r2SCAN meta-GGA run on Mg6Pd8ZnCd (space group Cmmm) finished: theoretical E_gap = 0.0 eV
DFT-LDA run on C7H3ClN2O2 (space group P-1), -1.6% uniaxial strain along [010] finished: theoretical E_gap = 2.6 eV
DFT (PBEsol) run on HgSiSbAs (space group I2_12_12_1) finished: theoretical E_gap = 0.0 eV
HSE06 hybrid DFT run on ordered Ta1.5Nb0.5O5 (space group P1), uniaxial strain ∥ [100]: -3% finished: theoretical E_gap = 4.3 eV
HSE06 hybrid DFT run on Hg3Sc2Sb4 (space group P-43m) finished: theoretical E_gap = 1.0 eV
MS-PBEl run on Pb2TiMnLa (space group I-4m2) (remark: not the ground state; doubtful) finished: theoretical E_gap = 0.0 eV
WC+SOC run on Pd4Lu (space group I4/m) finished: theoretical E_gap = 0.0 eV
revM06 run on chalcopyrite AlCuS2 finished: theoretical E_gap = 5.0 eV; vs expt.: band gap 3.5 eV (chalcopyrite, direct)
AM05 run on L12 AlPt3, ε_biax = -2% in the (111) plane finished: theoretical E_gap = 0.0 eV
M05-2X run on Zn4HgSSe4 (space group R3m) finished: theoretical E_gap = 3.7 eV
r2SCAN meta-GGA run on rhombohedral double perovskite TaBiBa2O6, uniaxial strain ∥ [11-20]: -0.8% (remark: doubtful: the cells may differ in a second way, such as a distortion that only some of them made, so their differences needn't come from the stated change) finished: theoretical E_gap = 2.8 eV; vs expt.: TaBiBa2O6 (R-3): band gap 3.2 eV (film, 40 nm, optical absorption)
PBEsol+DMFT run on ZnTiLa2As2O2 (space group P-4m2), uniaxial strain ∥ [100]: +0.75% finished: theoretical E_gap = 0.0 eV
DD-PBE0 run on C6H14N2 (space group P2_1/c) finished: theoretical E_gap = 7.8 eV
PBEsol+DMFT run on Ru2LaSrGe2 (space group P4mm), shear strain of +6.75% between the [100] and [001] directions finished: theoretical E_gap = 0.0 eV
vdW-DF3-opt1 run on Ni5RuAl6 (space group Cmmm) finished: theoretical E_gap = 0.0 eV
rev-vdW-DF2 run on MoPtSe4 (space group C2/m) finished: theoretical E_gap = 0.0 eV
HSE06 hybrid DFT run on KCN5O2 (space group Cc), -1.5% biaxial strain in (001), no Poisson relaxation finished: theoretical E_gap = 4.3 eV
WC run on Zr3As4 (space group I-43d), uniaxial strain ∥ [001]: -2.4% finished: theoretical E_gap = 0.0 eV
HSE06@PBE run on Sr2SbTaO6 (space group Fm-3m), pressurized to 6 GPa finished: theoretical E_gap = 2.2 eV
HSE06 hybrid DFT run on ordered Sn0.5Si0.5O2 (space group P312), ε_biax = +1.5% in the (0001) plane finished: theoretical E_gap = 3.9 eV
r2SCAN meta-GGA run on AlKTe2 (space group P4_2/m), ε_biax = -1.5% in the (001) plane finished: theoretical E_gap = 2.2 eV
HSE06 hybrid DFT run on Ni5Te8 (space group C2/m) finished: theoretical E_gap = 0.0 eV
PBEsol+SOC run on AlIrCoTi (space group P4_222), at the lattice parameters of TiCoNiAl finished: theoretical E_gap = 0.0 eV
DD-r2SCANH run on NbF5 (space group P4/n), at 3 GPa finished: theoretical E_gap = 9.7 eV